Comparing methods with experiment: volume

EuAu5 (P6/mmm). Calculations give 21.01 Å³/atom with r2SCAN, 20.28 Å³/atom with PBEsol and 21.55 Å³/atom with PBE. Experiment gives 20.53 Å³/atom (diffraction).

ErAuIn (P-62m). Calculations give 22.17 Å³/atom with r2SCAN. Experiment gives 21.80 Å³/atom (diffraction).

Mo3Pd2N (P4132). Calculations give 13 Å³/atom with PBEsol, 13.22 Å³/atom with PET-MAD-S 1.6 (machine-learned potential) and 13.24 Å³/atom with r2SCAN. In the lab it is 13.20 Å³/atom (diffraction).

CsBa2(N3)5 (Pnma). Calculations give 17.53 Å³/atom with r2SCAN. Measurements give 17.44 Å³/atom (diffraction).

AlSbI6 (C2/m). Calculations give 43.78 Å³/atom with r²SCAN+D4, 40.18 Å³/atom with vdW-DF-C09 and 42.19 Å³/atom with r²SCAN+rVV10. Experiment gives 43.04 Å³/atom (diffraction).

CdIn4I6 (P4/mnc). Calculations give 35.53 Å³/atom with r²SCAN+rVV10, 37.46 Å³/atom with r2SCAN and 34.97 Å³/atom with HSEsol. Experiment gives 36.39 Å³/atom (diffraction).

Sr3GaP3 (Cmce). Calculations give 26.77 Å³/atom with r2SCAN, 26.44 Å³/atom with r²SCAN+rVV10 and 26.69 Å³/atom with r²SCANh. Experiment gives 26.57 Å³/atom (200 K, diffraction).

CePdTl (P-62m). Calculations give 23.9 Å³/atom with r2SCAN. Measurements give 23.44 Å³/atom (diffraction).

SnH6C2OSF2 (P-1). Calculations give 10.27 Å³/atom with LDA, 11.56 Å³/atom with r²SCAN+D3(BJ) and 11.37 Å³/atom with r²SCAN+rVV10. In the lab it is 11.90 Å³/atom (100 K, diffraction).

Sr2YCu2GaO7 (Ima2). Calculations give 12.91 Å³/atom with r2SCAN. Measurements give 12.97 Å³/atom (diffraction).

K2TiF6 (P-3m1). Calculations give 15.53 Å³/atom with PBE, 13.15 Å³/atom with LDA and 15.13 Å³/atom with HSE06. Measurements give 14.63 Å³/atom (diffraction).

C20H10F2N2O2 (P-1). Calculations give 10.19 Å³/atom with r²SCAN+rVV10. Measurements give 10.04 Å³/atom (300 K, diffraction).